{"formula": "ordered Hf0.25Zr0.75N", "sg": "C2/m, no. 12", "case": "neutral vacant Hf site, 32 atoms per supercell, pure elements as reference", "xc": "DFT (r2SCAN)", "formation energy E_f [eV]": 2.25}
{"formula": "BAl2P2As", "sg": "Imm2", "xc": "CHGNet 0.3.0 (machine-learned potential)", "mean atomic volume [Å^3/atom]": 18.4}
{"formula": "ordered Ta0.5Nb0.5Al3", "sg": "P4/mmm, no. 123", "xc": "revPBE", "DOS near E_F (about ±0.4 eV) [states/eV per atom]": 0.156}
{"formula": "B1 Rb1 Se3", "sg": "P21/c, no. 14", "expt.": "a = 7.279, b = 12.385, c = 6.169 Å (X-ray diffraction, on the paper's own axes)", "xc": "DFT (r2SCAN)", "unit-cell edge length a [Å]": 7.358, "cell length b [Å]": 12.50, "c-axis length [Å]": 6.224, "calculated density [g/cm^3]": 3.993, "average nearest-neighbor distance [Å]": 2.354, "β (conventional cell) [°]": 104.6}
{"formula": "ordered MgS0.75Te0.25", "sg": "Pm, no. 6", "case": "Br-on-Te substitution (site 2 of 2), substituted fraction x = 1/4", "xc": "r²SCAN+D3(BJ)-ATM", "remark": "doubtful: it includes the strain energy of another functional's geometry", "substitution energy [eV]": 0.58}
{"formula": "Ti-In compound Ti3In", "case": "film, in (0001) orientation,, ≈7 Å thick, In → Hf substitution at the outermost In sites", "xc": "r²SCAN+rVV10", "magnetic moment [μB/atom]": 0.58}
{"formula": "(010)-oriented ordered Zr0.5Ti0.5Si2 surface", "sg": "Amm2, no. 38", "case": "t_film = 9.0 Å", "xc": "RPBE", "DOS near E_F (about ±0.2 eV) [states/eV per atom]": 0.488}
{"formula": "tetragonal lanthanum orthoniobate", "case": "Sn-on-Nb substitution, substituted fraction x = 1/4", "xc": "AM05", "remark": "doubtful", "total spin magnetic moment of the cell [Bohr magnetons]": 0.005, "largest local spin magnetic moment μ_spin [Bohr magnetons]": 0.001}
{"formula": "Ba2Pd4BiAs3 (barium palladium bismuth arsenide)", "sg": "I4mm, no. 107", "xc": "DFT (r2SCAN)", "calculated density [g/cm^3]": 7.911, "average nearest-neighbor distance [Å]": 2.752, "unit-cell edge length a [Å]": 6.280, "c-axis length [Å]": 12.07, "average distance from As to its 6 nearest neighbors [Å]": 2.716, "average distance from Bi to its 6 nearest neighbors [Å]": 2.860}
{"formula": "Be-Cu-Al compound Be4CuAl", "sg": "Cm, no. 8", "case": "neutral Be on the Al site, (110) biaxial strain ε = -4.5%, 36-atom cell, relative to the pure elements", "xc": "PET-OMAD-S (machine-learned potential)", "formation energy E_f [eV]": -0.13}
{"formula": "cadmium dichloride (CdCl2)", "sg": "R-3m, no. 166", "case": "2D sheet, 3-layer slab", "xc": "SCAN", "valence band maximum below the vacuum level [eV]": 8.35}
{"formula": "Br1 I1 Nb1 O1", "sg": "C2, no. 5", "xc": "PBE+D3(BJ)", "remark": "doubtful", "hole effective mass m_h* harmonically averaged over directions [mₑ]": 8.001}
{"formula": "Be-Co compound BeCo", "sg": "Pm-3m, no. 221", "case": "(110) surface plane, t_film = 9.2 Å", "xc": "DFT-PBE", "magnetic moment [μB/atom]": 0.24}
{"formula": "CoIrSi4 (cobalt iridium silicide)", "sg": "P4/mmm, no. 123", "case": "(101) surface plane, t_film = 6.4 Å", "xc": "vdW-DF", "remark": "doubtful: it includes the strain energy of another functional's geometry", "surface energy σ [J/m²]": 1.07}
{"formula": "ScInSiGeO7", "sg": "P1", "xc": "DFT (LDA)", "remark": "doubtful: it includes the strain energy of another functional's geometry", "heat of formation [eV per atom]": -2.72}
{"formula": "(110)-oriented zincblende boron monophosphide surface", "sg": "F-43m, no. 216", "case": "t_film = 19.2 Å", "xc": "PET-OMAD-S (machine-learned potential)", "surface energy σ [J/m²]": 2.24}
{"formula": "S3 Se3 Sn2 Ta1", "case": "2D sheet", "xc": "DFT-PBEsol", "DOS near E_F (about ±0.4 eV) [states/eV per atom]": 0.248}
{"formula": "Mo3 Re1 S5 Se2 Te1", "sg": "Pm, no. 6", "xc": "rev-vdW-DF2", "mean atomic volume [Å^3/atom]": 19.3}
{"formula": "CoCuAl2", "sg": "Cmmm", "xc": "DFT (LDA)", "mean atomic volume [Å^3/atom]": 13.6}
{"formula": "TiNbSi4", "sg": "F222", "case": "Mn substituting for Ti, 1 in 6", "xc": "DFT-PBEsol", "unit-cell edge length a [Å]": 4.737, "cell length b [Å]": 8.243, "c-axis length [Å]": 8.568, "mean dopant-site bond length (CN = 14) [Å]": 2.804, "change in cell volume per atom [%]": -1.099}
{"formula": "Bi1 Sb3 Se1 Te5", "sg": "Cm, no. 8", "case": "neutral Bi on the Sb site (site 3 of 3), 30 atoms per supercell, pure elements as reference", "xc": "PBE+D3(BJ)", "formation energy E_f [eV]": -0.29}
{"formula": "La-Cu compound LaCu2", "sg": "P6/mmm, no. 191", "case": "(11-20) surface plane, t_film = 4.3 Å", "xc": "DFT-PBEsol", "DOS near E_F (about ±0.2 eV) [states/eV per atom]": 1.013}
{"formula": "MgCd3S2Se2", "sg": "Cm", "xc": "GLLB-SC", "electron band mass [mₑ]": 0.17}
{"formula": "rocksalt rubidium fluoride", "sg": "Fm-3m, no. 225", "expt.": "a = 5.64 Å (cF8), density = 3.844 g/cm³ (NaCl structure, 298 K, X-ray density, X-ray diffraction)", "xc": "DFT-PBE", "unit-cell edge length a [Å]": 5.741, "calculated density [g/cm^3]": 3.667, "average nearest-neighbor distance [Å]": 2.871, "closest atom–atom distance [Å]": 2.871}
{"formula": "Co1 Fe1 P2 S6", "sg": "C2, no. 5", "xc": "DFT (LDA)", "magnetic moment [μB/atom]": 0.52}
{"formula": "α-titanium(II) oxide", "expt.": "a = 9.34 Å (diffraction, on the paper's own axes), density = 4.93 g/cm³ (α, monoclinic, theoretical density)", "xc": "DFT (LDA)", "unit-cell edge length a [Å]": 9.140, "cell length b [Å]": 4.090, "c-axis length [Å]": 5.712, "calculated density [g/cm^3]": 5.204, "average nearest-neighbor distance [Å]": 2.003, "β (conventional cell) [°]": 107.4}
{"formula": "CaPbTi2O6", "sg": "P4mm", "xc": "DFT-PBE", "theoretical largest energy gap near the Fermi level [eV]": 2.149, "theoretical occupied-unoccupied gap [eV]": 2.149}
{"formula": "chalcopyrite ZnGeP2", "sg": "I-42d", "expt.": "volume = 20.05 Å³/atom (diffraction)", "xc": "PET-OMat-S (machine-learned potential)", "mean atomic volume [Å^3/atom]": 20.5}
{"formula": "hafnium(IV) oxide (HfO2)", "sg": "P42/nmc, no. 137", "case": "(100) surface plane, t_film = 8.8 Å", "xc": "DFT-PBE", "valence band maximum below the vacuum level [eV]": 5.20}
{"formula": "Ti-Pd-Zn compound Ti2PdZn", "sg": "P4mm, no. 99", "case": "(110) surface plane, t_film = 9.0 Å", "xc": "DFT-PBE", "average nearest-neighbor distance [Å]": 2.636, "film thickness (nucleus to nucleus) [Å]": 7.349, "closest atom–atom distance [Å]": 2.532}
{"formula": "Ta3NbS8", "sg": "P-3m1", "xc": "DFT (r2SCAN)", "remark": "doubtful: it includes the strain energy of another functional's geometry", "heat of formation [eV per atom]": -1.17}
{"formula": "Ta3TiC4 (tantalum titanium carbide)", "sg": "P4/mmm, no. 123", "case": "vanadium-on-Ti substitution, substituted fraction x = 1/4", "xc": "DFT-PBEsol", "unit-cell edge length a [Å]": 3.116, "c-axis length [Å]": 8.804, "mean dopant-site bond length (CN = 6) [Å]": 2.176, "change in cell volume per atom [%]": -0.508}